First-principles data

According to PBE0@PBE, CdMgSSe [P3m1] (+2.4% uniaxial strain along [11-20]) has a theoretical minimum direct band gap of 3.285 eV.
According to PBEsol, GaAlIn2S6 [P1] has an electron effective mass of 0.24 m₀.
According to MEAM (force field), PdNi7 [P2/m] (-1.5% biaxial strain in the (001) plane) has a volume per atom of 11.3 Å³/atom.
According to PBE, Rb2Sn2O3 [R-3m] (+0.5% biaxial strain in the (0001) plane) has a volume per atom of 24.8 Å³/atom. Measurements on unstrained Rb2Sn2O3 (R-3m) find a volume of 23.07 Å³/atom (diffraction).
At the WC level, NiFe3 [Pm-3m] (on the lattice of Fe3Pd) shows a net spin moment of 2.18 Bohr magnetons per atom.
At the PBEsol level, FeBaO3 [Pm-3m] (spins alternating (001) planes) shows a volume per atom of 11.8 Å³/atom. Experimentally, FeBaO3 (R3m) has a volume of 13.08 Å³/atom (293 K, diffraction).
According to HSE06, Be2BiI [P3m1] has a theoretical bandgap of 0.30 eV.
According to r2SCAN, Al3PAs2 [Imm2] has a reciprocal of the direction-averaged inverse hole effective mass of 0.301 m₀.
According to MACE-MPA-0 (machine-learned potential), Cu5Fe3 [Pmm2] has a K0 of 135 GPa.
At the PBEsol level, Sn3TiO8 [C222] shows a volume per atom of 13.6 Å³/atom.
At the PET-OMat-S (machine-learned potential) level, KOs2S6 [Fd-3m] shows a lowest zone-center optical phonon frequency (negative if imaginary) of -134.9 cm⁻¹.
At the r2SCAN level, CoIrRuNb [Pmmm] shows a volume per atom of 13.8 Å³/atom.